{"formula": "Mo2C", "sg": "Pbcn", "case": "+3% biaxial strain in the (001) plane", "xc": "PBE", "unit-cell parameter a [Å]": 4.881, "unit-cell edge length b [Å]": 6.243, "unit cell dimension c [Å]": 5.098, "ρ_calc [g cm⁻³]": 8.718, "average nearest-neighbor distance ⟨dNN⟩ [Å]": 2.090, "shortest Mo nearest-neighbour distance [Å]": 2.090, "expt.": "Mo2C (Pbcn): a = 4.731 Å (powder XRD, on the paper's own axes); unstrained Mo2C (orthorhombic, Pbcn): density 9.18 g/cm³ (298 K)"}
{"formula": "Sr3CoIrO6", "sg": "R-3c", "case": "+1.5% biaxial strain in the (0001) plane", "xc": "CHGNet 0.3.0 (machine-learned potential)", "E_strained − E_unstrained [meV per atom]": 2.853, "half-trace of the in-plane stress tensor (compression negative) [GPa]": 2.096}
{"formula": "Cs2Ge2Br3I3", "sg": "Cm", "xc": "PBEsol", "ΔEf [eV atom⁻¹]": -1.16}
{"formula": "Ca2Ir2O5", "sg": "Pbam", "xc": "PBEsol", "remark": "without LO-TO splitting", "top zone-centre optical mode [cm⁻¹]": 670}
{"formula": "Cs2Pb2Cl3IBr2", "sg": "Pmm2", "case": "+1% biaxial strain in the (001) plane", "xc": "PBEsol", "maximum first-shell bond length around lead [Å]": 3.099, "strain perpendicular to the (001) plane [%]": -0.384}
{"formula": "molybdenum(VI) oxide", "case": "two-dimensional (2D) nanosheet, +1% uniaxial strain in its plane, at right angles to a shortest lattice vector, other dimensions held", "xc": "PBE", "E_strained − E_unstrained [meV per atom]": 0.308, "uniaxial stress (tension positive) [N/m]": 0.778}
{"formula": "ScGaAlN3", "sg": "#65", "xc": "SevenNet-l3i5 (machine-learned potential)", "volume per atom [Å³/atom]": 10.1}
{"formula": "Ge2N2O", "sg": "#36", "xc": "vdW-DF-C09", "harmonic average of the effective mass of holes over crystal directions [m0]": 1.473}
{"formula": "SiGe7", "sg": "Pmm2", "case": "-0.5% biaxial strain in the (001) plane", "xc": "LDA", "E_strained − E_unstrained [meV per atom]": 0.625, "half-trace of the in-plane stress tensor (compression negative) [GPa]": -0.921}
{"formula": "Co3NiSiGe", "sg": "#6", "case": "+4.5% biaxial strain in the (010) plane, other dimensions held", "xc": "PBE", "average nearest-neighbor distance ⟨dNN⟩ [Å]": 2.391, "shortest Si nearest-neighbour distance [Å]": 2.345, "maximum first-shell bond length around silicon [Å]": 2.903}
{"formula": "ScInN2", "sg": "#123", "xc": "GW (G0W0@PBE)", "theoretical lowest direct band-gap energy E_dir [eV]": 1.513}
{"formula": "Bi3SbTe6", "case": "sheet", "xc": "r²SCAN", "CBM effective mass [m0]": 0.11}